GePb₃C₃Sn (space group Cm, monoclinic) | DFT (PBEsol) | N(E) within ~0.4 eV of E_F: 0.105 states/eV per atom | highest zone-center phonon frequency of the computed cell: 544.7 cm⁻¹
Ba₄TeSeH₄ (space group Cmmm, orthorhombic) | DFT (r2SCAN) | mean nearest-neighbour (NN) distance of selenium for a coordination number of 20: 3.936 angstrom
Cu2STe (space group P-4m2), +2.4% biaxial strain in the (100) plane, other dimensions held | DFT-LDA | N(E) within ~0.2 eV of E_F: 0.680 states/eV per atom | mean magnitude of the group velocity on the Fermi surface: 4.377 10⁵ m/s | energy relative to the unstrained structure: 13.91 meV per atom | mean in-plane normal stress in the tension-positive convention: 4.159 GPa
SnIn (space group C2/m, monoclinic), cell parameters taken from AgIn | DFT (PBEsol) | avg. NN distance r_NN: 2.852 angstrom | average distance from the Sn site to its 10 nearest neighbors: 2.997 angstrom
MgCd₂Te₃ (space group Cmc2₁, orthorhombic) | r²SCAN+D3(BJ) | V/N: 34.1 Å³/atom
ordered ZnSn₀.₅Si₀.₅O₃ (space group R3, rhombohedral) | DFT (PBEsol) | V/N: 9.8 Å³/atom
elpasolite K₂LiAlH₆ | hybrid DFT (HSE06) | theoretical direct band gap: 4.042 eV
Ca₂In₂Se₅ (space group P3̄m1, trigonal) | r²SCAN+D3(BJ) | lowest zone-center optical phonon frequency (negative if imaginary): 25.09 cm⁻¹
P₂S (space group P2₁/m, monoclinic) | r²SCAN+D3(BJ) | average distance from the S site to its 2 nearest neighbors: 2.165 angstrom
ordered K₀.₅Rb₀.₅IO₃ (space group Pm, monoclinic) | mBEEF | directional harmonic mean hole mass ⟨1/m_h*⟩⁻¹: 0.722 mₑ
Li₅Pt (space group P6̄2m, hexagonal) | DFT (PBEsol) | formation enthalpy: -0.24 eV/atom
Pt2P3N (space group P21), -4.5% uniaxial strain along [010], other dimensions held | MACE-MPA-0 (machine-learned potential) | lowest zone-center optical phonon frequency (negative if imaginary): 93.45 cm⁻¹
CsPbBr₃ (space group I4/mcm, tetragonal), +1.6% isotropic strain within the (110) plane | DFT (r2SCAN) (remark: without LO-TO splitting) | highest phonon wavenumber at q = 0 (without LO–TO splitting): 152 cm⁻¹
CuAu₂AgIn (space group P3m1, trigonal) | SevenNet-0 (machine-learned potential) | formation enthalpy: -0.03 eV/atom
Cu₂ZnIn₂Se₅ (space group Cm, monoclinic) | DFT (r2SCAN) | V/N: 24.2 Å³/atom
LiTiPdIn (space group F-43m) | DFT (PBEsol) | V/N: 15.5 Å³/atom
NaCd₂GaSe₄ (space group Pmn2₁, orthorhombic) | MACE-MPA-0+D3(BJ) (machine-learned potential) | formation enthalpy: -0.72 eV/atom
ordered InAl₀.₅Ga₀.₅Se₃ (space group P1, triclinic), at 4 GPa | DFT (r2SCAN) | ε(0): 10.5
La2CuGe (space group Fm-3m) | SevenNet-l3i5 (machine-learned potential) | formation enthalpy: -0.47 eV/atom
CsSnAlF₆ (space group P1, triclinic) | DFT (r2SCAN) (remark: doubtful) | formation enthalpy: -3.21 eV/atom
WC-type MoP, +1% isotropic strain within the (0001) plane | DFT (r2SCAN) | V/N: 14.6 Å³/atom [lab value: unstrained MoP (P-6m2): volume 14.35 Å³/atom (diffraction)]
Sr2SnO4 (space group Cmce) | LDA+U | theoretical bandgap: 3.22 eV [lab value: optical gap 4.6 eV (roughly, at an unstated temperature, by optical absorption)]
Mg2Cu (space group P63/mmc), on the lattice of Mg2Pd | DFT (r2SCAN) | N(E) within ~0.2 eV of E_F: 0.285 states/eV per atom | Drude ħω_p (rms average over x, y and z): 7.283 eV | ω_p (basal plane): 7.454 eV | unscreened plasma frequency along c: 6.927 eV | directionally averaged resistivity–mean free path product: 10.61 10⁻¹⁶ Ω m² | bulk resistivity × MFP, basal plane: 10.30 10⁻¹⁶ Ω m²
Ba₂IrO₆ (space group Fm3̄m, cubic) | MACE-MPA-0 (machine-learned potential) | polycrystalline longitudinal elastic wave velocity v_l: 3.415 km s⁻¹ | polycrystalline transverse sound velocity: 1.599 km s⁻¹ | Debye temperature derived from elastic moduli: 211.6 K
cubic GaN, uniaxial strain ∥ [111]: -3% | hybrid DFT (HSE06) | theoretical bandgap: 2.96 eV [lab value: unstrained GaN (zincblende, F-43m): band gap 3.3 eV (0 K, direct)]
PbSi2Ge3 (space group Imm2) | DFT (PBEsol) | V/N: 24.1 Å³/atom
AgNiP (space group P-6m2) | DFT (r2SCAN) | N(E) within ~0.2 eV of E_F: 0.662 states/eV per atom | mean magnitude of the group velocity on the Fermi surface: 4.577 10⁵ m/s
InBiSe₂Te (space group Cm, monoclinic) | r²SCAN+D3(BJ) | theoretical bandgap: 0.53 eV
Ga₂AlPSb₂ (space group P3m1, trigonal) | optB88-vdW | theoretical bandgap: 0.00 eV
CaIr₂SiGe (space group I4mm, tetragonal) | DFT (PBEsol) | lowest zone-center optical phonon frequency (negative if imaginary): 124.0 cm⁻¹
anti-CdI2-type Ti₂O (space group P3̄m1, trigonal) | DFT (r2SCAN) | length of lattice vector a: 2.951 angstrom | c-axis length: 4.816 angstrom | density ρ: 5.109 g/cm³ | avg. NN distance r_NN: 2.140 angstrom | mean nearest-neighbour (NN) distance of titanium for a coordination number of 3: 2.140 angstrom [lab value: a = 2.959, c = 4.845 Å (hexagonal), density 5 g/cm³ (hexagonal, X-ray density)]
SiCl₄ (space group I4̄2m, tetragonal) | HSE06+D3 | V/N: 31.6 Å³/atom